DFT results

compound & space group & case & theory & remark & computed band-gap energy [eV] & lab value \\
\hline
PNO2H6 & C2/m & - & HISS & - & 0.0 & - \\
Ag2TeI6 & R-3 & - & HSE06+D3(BJ) & - & 2.1 & - \\
RbK2NaBr4 (rubidium potassium sodium bromide) & P2/m & - & DFT (LDA) & - & 4.0 & - \\
intermetallic Ni3Pb & I4/mmm & - & HISS+SOC & - & 0.0 & - \\
BaZrAs2O8 & C2/m & - & GW (G₀W₀@HSE06) & - & 7.2 & - \\
Li2RaSnSe4 (lithium radium tin selenide) & I-42m & - & RS-DDH & - & 3.1 & - \\
intermetallic Sc2Cu3Zn & P-3m1 & - & DFT-r2SCAN & - & 0.0 & - \\
CaIn2O4 (calcium indium oxide) & Fd-3m & -2.4% (001) biaxial strain & DD-RSH-CAM & - & 5.0 & unstrained CaIn2O4 (Pnma): band gap = 3.2 eV (powder, approximate, RuO2-loaded photocatalyst) \\
Nd3SiN & Pm-3m & - & DFT-PBEsol & - & 0.0 & - \\
La2Pd2ZnHgGa4 & C222 & - & DFT-r2SCAN & - & 0.0 & - \\
ScInF6 (scandium indium fluoride) & Fm-3m & - & QSGW & - & 12.2 & - \\
CdSiP2 & I-42d & - & DFT-PBEsol & - & 1.2 & band gap = 2.2 eV \\
P-Ti3AlC & - & under uniaxial strain of +1.5% in the [110] direction & HSEsol & - & 0.0 & - \\
layered perovskite Sr2TiO4 & - & +1% (110) biaxial strain & LAK & - & 2.6 & unstrained Sr2TiO4 (I4/mmm): band gap = 3.52 eV (powder, 295 K, diffuse reflectance) \\
Ir4P4Te3S & R3 & -3% (0001) biaxial strain & MGGAC & - & 1.2 & - \\
cubic MgZrF6 & - & - & DFT-r2SCAN & - & 7.5 & - \\
intermetallic MgPt2Co & C2/m & - & r2SCAN+rVV10 & - & 0.0 & - \\
CaSnS2 (calcium tin sulfide) & P4/mmm & -1.5% (001) biaxial strain & WC+SOC & doubtful: the gap is so narrow that the bands may be crossed or inverted & 0.1 & - \\
InAlP2 (indium aluminum phosphide) & P-4m2 & +3% biaxial strain parallel to (100), zero out-of-plane strain & DFT-HSE06 & - & 1.9 & In0.5Al0.5P (zincblende random alloy, F-43m): smallest direct gap = 2.6 eV (film, low-temperature optical absorption) \\
Li2CdSnTe4 (lithium cadmium tin telluride) & I-4 & - & DFT-HSE06 & - & 1.9 & - \\
Zr2VB4 & Immm & +1.2% biaxial strain in the (001) plane & DFT-HSE06 & - & 0.0 & - \\
BaY2Se3 & P-3m1 & on the lattice of BaLa2Se3 & DFT-HSE06 & - & 0.0 & - \\
AgInI4 & I-4 & at 3 GPa & DFT-HSE06 & - & 2.5 & - \\
InAl2BN4 & P-42m & +2.4% uniaxial strain along [001] & DFT-HSE06 & - & 3.4 & - \\